With PBEsol, we obtain for C6 Ge5 Si3 (space group Cm) (under biaxial strain of -1% in the (001) plane) an average volume per atom of 12.6 Å³/atom. Calculations on S1 Se3 Sn4 (space group C2/m) (uniaxial strain ∥ [001]: -2.4%) with SCAN yield an average volume per atom of 26.2 Å³/atom. With PET-OMat-S (machine-learned potential), we obtain for SrCo6As2 (space group P4/mmm) an average volume per atom of 15.0 Å³/atom. With rVV10, we obtain for C<sub>28</sub>H<sub>30</sub>O<sub>2</sub>S<sub>2</sub> (space group P-1) (1.5 GPa) (remark: doubtful: the cell isn't fully relaxed) an average volume per atom of 8.5 Å³/atom. In the lab, C28H30O2S2 (P-1) at ambient pressure shows a volume of 9.95 Å³/atom (293 K, diffraction). With PBEsol, we obtain for Pd7 W1 (space group I4/mmm) (3 GPa) an average volume per atom of 14.4 Å³/atom. With r2SCAN+D3(BJ)-ATM, we obtain for Al2 Ga2 N7 Sc3 (space group R3m) (uniaxial strain ∥ [11-20]: -1.2%) an average volume per atom of 9.8 Å³/atom. Calculations on As5 Ga2 In1 Y2 (space group I4mm) with OFR2 yield an average volume per atom of 21.9 Å³/atom. With PBEsol, we obtain for Al1 As3 In3 N1 (space group P3m1) an average volume per atom of 23.4 Å³/atom.